Calculated properties

MgZn2In9As3Se12 (P1, triclinic)
functional: r²SCAN+rVV10
cell volume per atom: 29.5 Å³/atom

Na3Li2Cu3Ti4O12 (C2/m, monoclinic)
functional: r²SCANh
cell volume per atom: 10.7 Å³/atom

Sm-Pd-Ag compound SmPd4Ag4 (I4/mmm, tetragonal)
functional: r2SCAN
cell volume per atom: 17.2 Å³/atom

Cu6InB6Se6 (P-1)
functional: r2SCAN
cell volume per atom: 16.0 Å³/atom

YIn5N6 (P31m)
functional: r2SCAN
cell volume per atom: 16.0 Å³/atom

YCu3O3 (Im-3)
functional: r²SCANh
cell volume per atom: 13.1 Å³/atom

Hf-Pd-Ag compound HfPd2Ag3 (P4/mmm, tetragonal)
functional: r2SCAN
cell volume per atom: 16.8 Å³/atom

manganese iridium phosphide MnIrP8 (P-1, triclinic)
functional: PBEsol
cell volume per atom: 14.7 Å³/atom

omega-Zr (P6/mmm)
functional: r²SCAN+D4
cell volume per atom: 23.0 Å³/atom
observed: Zr (Im-3m): volume 23.72 Å³/atom (diffraction)

D03 LaMg3
functional: r2SCAN
cell volume per atom: 26.4 Å³/atom
observed: volume 26.16 Å³/atom (diffraction)

Rb2UWSb2O12 (Pmc21)
functional: r2SCAN
cell volume per atom: 16.3 Å³/atom

Ag2Cd2GaAsSe6 (Cm, monoclinic)
functional: r2SCAN
cell volume per atom: 26.4 Å³/atom

monoclinic zinc diarsenide
functional: r2SCAN
cell volume per atom: 23.3 Å³/atom
observed: volume 23.29 Å³/atom (diffraction)

Hg2WO4 (mercurous tungstate) (C2/c, monoclinic)
functional: HSE06
cell volume per atom: 17.4 Å³/atom

samarium yttrium nitride Sm5YN4 (P2/c, monoclinic)
functional: r2SCAN
cell volume per atom: 20.0 Å³/atom

ordered Sr0.5Ca0.5TaO2N (P2_1, monoclinic)
functional: HSE06
cell volume per atom: 12.7 Å³/atom